DFT results

YRh2Sn [I4/mmm]
functional: PET-MAD-S 1.6 (machine-learned potential)
remark: doubtful: it relaxed to a cell whose proportions differ from the given one's by over 8%
lowest optical phonon at the zone centre (negative if imaginary): 110.4 cm⁻¹

Ca₄P₂HI [R-3m]
functional: HSE06
calculated smallest direct gap: 2.606 eV

Pb5Se4Te [C2/m]
functional: r2SCAN
formation energy: -0.64 eV/atom

Sr₂AuSi [Amm2]
functional: PBEsol
bulk modulus: 43 GPa

ordered In₀.₈Al₀.₂Sb [I-4m2]
functional: PET-OMat-S (machine-learned potential)
bulk modulus: 41 GPa

Rb₂TaMnF₆ [Fm-3m]
functional: PBEsol
remark: doubtful: a reported test of magnetic order or of stability may not show what is said of it
net magnetic moment: 0.21 μB/atom

silicon(IV) sulfide [P3₂21]
functional: r2SCAN+D3(BJ)-ATM
volume: 21.2 Å³/atom
experimental value: SiS2 (I-42d): volume 21.34 Å³/atom (diffraction)

gamma-molybdenum monocarbide, ε_biax = -2% in the (0001) plane
functional: LDA
calculated band gap: 0.00 eV
experimental value: unstrained MoC (phase not stated): band gap 0 eV (a metal, no gap)

ordered Ba₀.₈Ca₀.₂Te [I4/mmm]
functional: HSE06
remark: without LO-TO splitting
highest zone-center phonon frequency: 165 cm-1

ScRhS [F-43m]
functional: optB88-vdW
remark: without LO-TO splitting
highest zone-center phonon frequency: 243 cm-1

Ba2InO3F [P4/nmm]
functional: PBEsol
static dielectric constant: 25.8

LiSbTe₂ [P4mm]
functional: PBEsol
formation energy: -0.42 eV/atom

Ge₄TeSSe₆ [P3m1]
functional: MVS
calculated band gap: 0.00 eV

NbTaV [Imma], shear strain of +3% between the [100] and [001] directions
functional: SevenNet-l3i5 (machine-learned potential)
lowest optical phonon at the zone centre (negative if imaginary): 73.70 cm⁻¹

tungstic oxide [P-42₁m], ε_biax = -2.25% in the (100) plane
functional: TM
volume: 13.6 Å³/atom
experimental value: unstrained WO3 (P21/c): volume 13.24 Å³/atom (diffraction)

disodium diselenide [P-1]
functional: PBEsol
calculated smallest direct gap: 0.957 eV